First-principles data

Formula  Space group  Case  Theory  Result  experiment
calcite-type ScBO3  R-3c  temperature: 300  r²SCAN  lattice thermal conductivity along c at 300 K by the Boltzmann equation in r2SCAN 17.15 W/(m K)  thermal conductivity 23 W/(m K) (along c, 300 K, absolute steady-state longitudinal heat flow)
SrNd2Te4  P2/m  (001) surface  r²SCAN+rVV10  surface energy 0.50 J/m²  -
NaAsSeS  Cc  -  r²SCAN+rVV10  density 3.58 g/cm³; energy above competing phases -14 meV/atom; cohesive energy 3.19 eV/atom  -
Zr2NbO2N3  #36  -  r²SCAN  density 5.26 g/cm³; energy above competing phases 0 meV/atom; cohesive energy 7.01 eV/atom  -
BaB4O7  P21212  -  MPB, on r²SCAN with the gap of HSE06  shortest wavelength at which a waveguide's dispersion is anomalous 464 nm  -
Hf2ZrO3  P-62m  temperature: 300  Boltzmann equation in the hybrid HSE06  mean lattice thermal conductivity at 300 K by the Boltzmann equation in HSE06 29.65 W/(m K); lattice thermal conductivity in its worst direction at 300 K by the Boltzmann equation in HSE06 29.05 W/(m K); ratio of the best direction's lattice thermal conductivity to the worst's at 300 K by the Boltzmann equation in HSE06 1.06; mean width of the phonons, as a share of their frequency, at 300 K by the Boltzmann equation in HSE06 0.57 %; share of the lattice thermal conductivity that is tunnelling between modes at 300 K by the Boltzmann equation in HSE06 0.29 %  -
InGaS2  R3m  -  r²SCAN+rVV10  volume 23.9 Å³ per atom  -
CsKLiBiO3  #198  temperature: 300  Boltzmann equation in PET-MAD, on a structure that the potential relaxed and DFT didn't  share of the lattice thermal conductivity that is tunnelling between modes at 300 K by the Boltzmann equation in a learned potential 32.00 %; share of the heat-carrying phonons' scattering that is by four-phonon collisions at 300 K by the Boltzmann equation in a learned potential 12.0 %; free path beyond which half of the heat is carried at 300 K by the Boltzmann equation in a learned potential 12.6 nm; lattice thermal conductivity along a at 300 K by the Boltzmann equation in a learned potential 0.71 W/(m K); lattice thermal conductivity along b at 300 K by the Boltzmann equation in a learned potential 0.71 W/(m K); lattice thermal conductivity along c at 300 K by the Boltzmann equation in a learned potential 0.71 W/(m K)  -
ScMoC2  #166  -  GGA-PBEsol  net moment 0.00 μB per atom  -
thulium monosulfide  #225  -  r²SCAN  logarithmic mean energy of the phonons that couple in r2SCAN 11.2 meV; London penetration depth without defects in r2SCAN 36 nm; coherence length without defects in r2SCAN 186 nm; spread of the superconducting gap over the Fermi surface in r2SCAN 59 %; product of λ and the phonons' mean square energy in r2SCAN 203 meV²  -
MgTiMoO6  #143  -  r²SCANh  electronic permittivity 4.58; lowest optical vibration at Γ 179 cm⁻¹; highest vibration at Γ, with the longitudinal shift 881 cm⁻¹  -
ScZr6NbN8  #225  -  isotropic Eliashberg theory in r²SCAN  superconducting temperature by isotropic Eliashberg theory in r2SCAN 16.9 K  -
TaVMo2  Fm-3m  spin-orbit: if heavy  the Boltzmann equation for a metal (r²SCAN, scaled by Ziman's formula, with PBEsol's spin-orbit correction)  phonon-limited resistivity at 77 K by Ziman's formula in r2SCAN, with any correction for spin-orbit coupling 0.73 μΩ cm  -
dicobalt boride(101)  #140  -  r²SCAN  work function 4.41 eV  -
CsTlBr3  Fm-3m  (311) surface  r²SCAN+rVV10  surface energy 0.22 J/m²  -
K2AuBi  #63  -  r²SCAN+rVV10  volume 34.2 Å³ per atom  -